Calculated properties

- B2 RhAl in Pm-3m, at 1.5 GPa: DFT (PBEsol) a-axis lattice constant 2.965 angstrom, crystal density 8.272 g/cm³, average nearest-neighbor distance 2.568 angstrom, shortest Rh–X distance (X in the first shell) 2.568 angstrom, maximum first-shell Rh–neighbour separation r_max 2.568 angstrom, volumetric change -0.682 %; vs observed: RhAl (CsCl type, Pm-3m) at ambient pressure: a = 2.986 Å; RhAl (Pm-3m) at ambient pressure: density 8.1 g/cm³ (X-ray)
- alpha-boron, pressure: 2.5 GPa: DFT (PBEsol) a-axis lattice constant 4.854 angstrom, c lattice constant 12.45 angstrom, crystal density 2.544 g/cm³, average nearest-neighbor distance 1.715 angstrom, shortest B–X distance (X in the first shell) 1.660 angstrom, maximum first-shell B–neighbour separation r_max 1.975 angstrom; vs observed: B (R-3m) at ambient pressure: a = 4.916, c = 12.575 Å (powder X-ray diffraction); B (β-rhombohedral, R-3m): density 2.34 g/cm³ (grown with N2, under 0.2 wt% N)
- wurtzite AlN in P63mc: DFT (PBEsol) a-axis lattice constant 3.114 angstrom, c lattice constant 4.984 angstrom, crystal density 3.253 g/cm³, average nearest-neighbor distance 1.891 angstrom, avg. distance from Al to its 4 NNs 1.894 angstrom; vs observed: a = 3.11, c = 4.98 Å (2H), density 3.3 g/cm³ (ceramic, 99% purity)
- MoRu₃ in P6̄m2: DFT (PBEsol) a-axis lattice constant 2.714 angstrom, c lattice constant 8.667 angstrom, crystal density 11.99 g/cm³, average nearest-neighbor distance 2.654 angstrom
- bcc niobium: DFT (PBEsol) a-axis lattice constant 3.268 angstrom, crystal density 8.838 g/cm³, average nearest-neighbor distance 2.830 angstrom; vs observed: a = 3.3 Å (293 K, X-ray diffraction), density 8.57 g/cm³ (cubic, 298 K)
- AlBP₂ in R3m: DFT (PBEsol) a-axis lattice constant 3.504 angstrom, c lattice constant 17.84 angstrom, crystal density 2.619 g/cm³, average nearest-neighbor distance 2.076 angstrom, shortest B–X distance (X in the first shell) 1.965 angstrom, maximum first-shell B–neighbour separation r_max 2.111 angstrom
- zinc-blende aluminum phosphide in F4̄3m, pressure: 3 GPa: DFT (PBEsol) a-axis lattice constant 5.409 angstrom, crystal density 2.433 g/cm³, average nearest-neighbor distance 2.342 angstrom, shortest Al–X distance (X in the first shell) 2.342 angstrom, maximum first-shell Al–neighbour separation r_max 2.342 angstrom, volumetric change -3.177 %; vs observed: AlP (F-43m) at ambient pressure: a = 5.463 Å; AlP (cubic, F-43m) at ambient pressure: density 2.4 g/cm³ (300 K)
- tetragonal LaC2 in I4/mmm: DFT (PBEsol) a-axis lattice constant 3.891 angstrom, c lattice constant 6.529 angstrom, crystal density 5.473 g/cm³, average nearest-neighbor distance 1.735 angstrom, shortest C–X distance (X in the first shell) 1.294 angstrom, maximum first-shell C–neighbour separation r_max 1.294 angstrom; vs observed: a = 3.94, c = 6.572 Å (body-centred tetragonal), density 5.3 g/cm³ (C11 type, tetragonal)
- GaAlN₂ in R3̄m: DFT (PBEsol) a-axis lattice constant 2.927 angstrom, c lattice constant 14.34 angstrom, crystal density 5.841 g/cm³, average nearest-neighbor distance 2.056 angstrom, shortest N–X distance (X in the first shell) 2.042 angstrom, maximum first-shell N–neighbour separation r_max 2.098 angstrom
- stishovite (silica) in P4₂/mnm, pressure: 2.5 GPa: DFT (PBEsol) a-axis lattice constant 4.180 angstrom, c lattice constant 2.679 angstrom, crystal density 4.264 g/cm³, average nearest-neighbor distance 1.765 angstrom, shortest Si–X distance (X in the first shell) 1.765 angstrom, maximum first-shell Si–neighbour separation r_max 1.806 angstrom; vs observed: SiO2 (stishovite, P42/mnm) at ambient pressure: a = 4.18 Å (296 K, X-ray diffraction), density 4.28 g/cm³ (298 K, crystallographic)
- tetragonal calcium carbide: r2SCAN meta-GGA a-axis lattice constant 3.873 angstrom, c lattice constant 6.406 angstrom, crystal density 2.216 g/cm³, average nearest-neighbor distance 1.695 angstrom; vs observed: a = 3.89, c = 6.38 Å (I, tetragonal), density 2.204 g/cm³ (tetragonal, X-ray)
- antifluorite sodium sulfide, pressure: 1.5 GPa: DFT (PBEsol) a-axis lattice constant 6.411 angstrom, crystal density 1.968 g/cm³, average nearest-neighbor distance 2.776 angstrom, shortest S–X distance (X in the first shell) 2.776 angstrom, maximum first-shell S–neighbour separation r_max 2.776 angstrom, volumetric change -4.481 %; vs observed: Na2S (Fm-3m) at ambient pressure: density 1.856 g/cm³ (293 K); Na2S (fluorite, Fm-3m) at ambient pressure: a = 6.53 Å (X-ray diffraction)